First-principles data

HSE06+D3(BJ) gives BSeF (space group P3m1) a calculated smallest valence-to-conduction band gap at the same k-point of 5.136 eV.
hybrid DFT (HSE06) predicts that cubic Cs2MgCdBr6 (space group Fm-3m) has a volume per atom of 33.0 Å3/atom.
mBEEF predicts that hexagonal Sr3Si5 (space group P-62m) has a volume per atom of 25.6 Å3/atom.
hybrid DFT (HSE06) gives L12 Fe3Ga (space group Pm-3m) (-2% biaxial strain in the (001) plane) (remark: without LO-TO splitting) a highest phonon wavenumber at q = 0 (without LO–TO splitting) of 281 cm-1.
HSE06+BSE predicts that rhombohedral LaGaO3 (space group R-3c) ([0001] axis strained uniaxially by -1%) has a n(589 nm) with excitonic effects of 2.181.
PET-OMat-S (machine-learned potential) gives orthorhombic LaPd4Zn (space group Cmmm) ((100) in-plane biaxial strain of -3%) (remark: without LO-TO splitting) a highest phonon wavenumber at q = 0 (without LO–TO splitting) of 259 cm-1.
DFT (r2SCAN) gives rhombohedral GaAlN2 (space group R-3m) (under +1.5% shear between [0001] and [1-100]) a total energy per atom referenced to zero strain of 0.983 meV per atom and a shear stress of 2.351 GPa.
DFT-PBEsol gives trigonal CdZn3Se3Te (space group P3m1) a Debye characteristic temperature from elastic data of 228.7 K.
PBEsol+D3(BJ) gives monoclinic KZnHgAlS4 (space group C2) (remark: doubtful: it includes the strain energy of another functional's geometry) a formation energy from the elements of -0.88 eV atom⁻¹.
DFT-PBEsol gives orthorhombic HfTaNb2C4 (space group Cmmm) a formation energy from the elements of -0.76 eV atom⁻¹.
hybrid DFT (HSE06) gives Sb2OSe2 (space group Cmc21) a calculated energy gap of 0.85 eV.
SCAN gives NbAu2 (space group Immm) a formation energy from the elements of -0.25 eV atom⁻¹.
DFT-PBEsol predicts that orthorhombic Sc2SiGe (space group Amm2) has a calculated energy gap of 0.00 eV.
DFT (r2SCAN) predicts that tetragonal Zn4SSe2Te (space group I-4) has a calculated energy gap of 1.80 eV.
MACE-MPA-0 (machine-learned potential) gives HgTe (space group F-43m) a volume per atom of 37.1 Å3/atom. Measurements on it find a volume of 33.50 Å³/atom (diffraction).
DFT-PBEsol predicts that cubic ZrCu2Ga (space group Fm-3m) ([111] axis strained uniaxially by -0.75%) has a lowest optical phonon frequency at Γ (imaginary shown as negative) of 139.6 cm-1.
DFT-PBEsol predicts that In4SbPBi2 (space group I-4) has a volume per atom of 33.5 Å3/atom.
hybrid DFT (HSE06) predicts that tetragonal CoCuAl (space group I4mm) (-3.6% strain along [110], no Poisson relaxation) has a calculated energy gap of 0.00 eV.
HISS gives FePd2Al3 (space group P-3m1) (remark: not the ground state) a magnetic moment of 0.46 μB/atom.
DFT (r2SCAN) predicts that GaScAl3N5 (space group P1) has a calculated energy gap of 3.82 eV.
DFT (r2SCAN) gives Sc2InAlN4 (space group R3m) (+0.75% biaxial strain in the (0001) plane) a cell parameter a of 3.168 Å, a lattice parameter c of 30.65 Å, a D_calc of 5.380 g/cc, an average nearest-neighbor distance of 2.205 Å, a minimum first-shell coordination distance d_min of N of 2.130 Å and a maximum distance from N to its first-shell neighbors of 2.324 Å.
DFT (r2SCAN) gives tetragonal KLi2PS4 (space group I-42m) (fixed KLi2AsS4 cell) (remark: without LO-TO splitting) a highest phonon wavenumber at q = 0 (without LO–TO splitting) of 531 cm-1.
PET-OMAD-S+D3(BJ) (machine-learned potential) gives hexagonal RbAlPH (space group P6_3mc) a formation energy from the elements of -0.49 eV atom⁻¹.
r2SCAN+SOC predicts that Ti2In (space group Cmcm) (-0.75% biaxial strain in the (001) plane) has a volume per atom of 18.2 Å3/atom.